DFT results

compound	space group	case	experimental value	theory	remark	result
orthorhombic GaNOZn	Pca21	+3% axial strain along [100] at fixed cross-section	-	r2SCAN	-	electron effective mass 0.17 m_e
tetragonal Bi2Ca2SeSr2	I4/mmm	under 4 GPa	-	OFR2	-	strong-absorption onset (α = 10 μm⁻¹) 1.482 eV; 589 nm reflectivity 39.23 %; n at 589 nm 3.931; extinction coefficient at 589 nm 1.248; n at 193 nm 0.951; extinction coefficient at 193 nm 1.528
trigonal AsB4NP2	P3m1	-	-	sX-LDA	-	calculated bandgap energy 0.51 eV
orthorhombic Ag6Mg5Pb	Immm	-	-	r2SCAN	-	E_form -0.14 eV/atom
tetragonal Au8NbW	P4/m	-	-	PBEsol	-	E_form 0.16 eV/atom
tetragonal CrPt6V	P4/mmm	-	-	r2SCAN	-	magnetic moment per atom 0.54 μ_B/atom
monoclinic sodium octafluorotantalate	C2/c	(100) biaxial strain, ε_∥ = +2%, ε_⊥ = 0	-	PBEsol	doubtful	electron effective mass 6.66 m_e
hexagonal Mn3Sn	P63/mmc	under 2 GPa	-	PBEsol	-	change in cell volume -1.148 %
ScAgSe2	P3m1	on the lattice of ScAgS2	-	r2SCAN	-	c11 127.5 GPa; c12 92.58 GPa; c13 102.4 GPa; c33 167.0 GPa; c44 -30.38 GPa
Bi	Pnma	at 4 GPa	Bi (trigonal, R-3m) at ambient pressure: density 9.75 g/cm³ (298 K)	PBEsol	-	lattice parameter along the a axis 6.104 Å; unit-cell parameter b 4.482 Å; c-axis lattice parameter 4.447 Å; calculated density 11.41 g/cc; average nearest-neighbor distance 3.193 Å; shortest center-to-vertex distance in the Bi coordination polyhedron 3.193 Å
tetragonal Al2PSb	I-42d	-1.6% strain applied along the [100] axis	-	MS1	-	harmonic average of the effective mass of holes over crystal directions 0.475 m_e
tetragonal CdMgSTe	I-4m2	under 4 GPa	-	HSE06	-	calculated bandgap energy 0.00 eV
triclinic Ag2BeSSiTe3	P1	-	-	PBEsol	-	calculated minimum direct band gap 1.059 eV
delafossite AgO2Sc	-	-	-	PBEsol+U	-	K_0 138 GPa
orthorhombic silver dicyanamide	Pnma	-	volume 14.53 Å³/atom (diffraction)	HSE06	doubtful: it relaxed to a cell whose proportions differ from the given one's by over 8%	volume per atom 18.1 Å³/atom
hexagonal lithium antimonide	P63/mmc	+2.4% (0001) biaxial strain	unstrained Li3Sb (P63/mmc): volume 19.88 Å³/atom (diffraction)	PBEsol	-	volume per atom 20.2 Å³/atom
rhombohedral La2MoN6W	R3	-	-	r2SCAN	doubtful	electron effective mass 0.69 m_e
C2H12Ga2N2	P21/c	+1.5% shear strain between [001] and [010]	-	r2SCAN+D3(BJ)	-	energy difference ΔE with respect to the unstrained lattice 0.109 meV per atom; τ_shear 0.132 GPa
corundum-type V2O3	R-3c	-	ordered moment 1.2 μB (for V)	PBEsol+SOC	-	electronic density of states near the Fermi level (within about 0.2 eV) 0.688 states/eV per atom; largest on-site spin moment 1.152 μB; maximum magnitude of the site-projected orbital moment 0.020 μB
orthorhombic IrMoO5	Amm2	under 2 GPa	-	r2SCAN	-	maximum first-shell O–neighbour separation r_max 2.061 Å; change in cell volume -0.922 %
AuInGa4Se8	P-42m	-	-	PET-OMAD-S (machine-learned potential)	-	K_0 38 GPa
monoclinic Br3Cl2Cs2GeI	Cm	-	-	r2SCAN	doubtful: it includes the strain energy of another functional's geometry	E_form -1.44 eV/atom
tetragonal In3Pu	P4/mmm	-	-	r2SCAN	not the ground state	volume per atom 25.0 Å³/atom
triclinic AlC4HfTa2	P1	ordered, space group P1, 50% unlike pairs	-	rMS-RPBEl	doubtful: it includes the strain energy of another functional's geometry	energy difference ΔE with respect to the C2/m ordered configuration -1.758 meV per atom